| compound | symmetry | case | functional | remark | result | experimental value |
|---|---|---|---|---|---|---|
| Tl3NS3 | R3m | - | r²SCAN | - | conduction-band effective mass 0.62 m₀ | - |
| ω-Zr | P6/mmm | (0001) surface, 14.7 Å film | GGA-PBE | - | calculated band gap 0.0 eV | bulk Zr (ω, P6/mmm): band gap = 0 eV (a metal, no gap) |
| cristobalite-type GeO2 | P41212 | - | PBE+D3(BJ) | - | calculated band gap 3.4 eV | GeO2 (rutile, P42/mnm): band gap = 4.68 eV |
| NaLiNb2O6 | R3 | - | PET-OMat-S (machine-learned potential) | - | θ_D from the mean sound velocity 410.9 K | - |
| TaMoSe3Te | P3m1 | - | rev-vdW-DF2 | - | ΔE_f -0.6 eV/atom | - |
| α-Sn (110) surface | - | 9.4 Å film, hydrogen-capped | PBEsol+D3(BJ) | - | electron affinity 4.3 eV | - |
| CoFe | Cmmm | - | DFT-LDA | - | net spin moment 2.1 μB/atom | CoFe (CuZn type, Pm-3m): saturation moment per atom = 2.35 μB (0 K, ordered state) |
| Al3P2As | Imm2 | - | GFN1-xTB (tight binding) | - | atomic volume 21 Å³ per atom | - |
| ScGe2SbSe5 | - | Sn_Sb in a sheet, 1 in 4 | GGA-PBEsol | doubtful: it includes the strain energy of another functional's geometry | substitutional energy -0.2 eV | - |
| Sc2InGaN4 | P21/m | Cd_Ga, 1 in 4 | GGA-PBEsol | - | substitutional energy 2.5 eV | - |
| Ga5AlP4As2 | P3m1 | - | GGA-PBE | doubtful: it includes the strain energy of another functional's geometry | ΔE_f -0.4 eV/atom | - |
| ordered GeS0.5Se0.5 | Pmc21 | 2D slab, 1 layer | DFT-LDA | - | calculated E_g^dir 1.266 eV | bulk GeS0.5Se0.5 (alloy, Pnma): smallest direct gap = 1.38 eV (polarised absorption and photoreflectance) |
| fcc Cu (111) surface | - | 16.4 Å film | BLYP | - | electron work function 4.5 eV | work function = 4.9 eV (single crystal, (111) face, photoemission) |
| InGa3As2Sb2 (11-20) surface | P3m1 | 4.3 Å film | GGA-PBE | - | valence band maximum below the vacuum level 5.2 eV | - |
| LuScAlN3 (010) surface | Imm2 | 4.5 Å film | DFT-LDA | - | electron affinity 2.8 eV | - |
| Ba2SnTiO6 | Fm-3m | - | GW (G₀W₀@PBEsol) | - | calculated band gap 4.4 eV | - |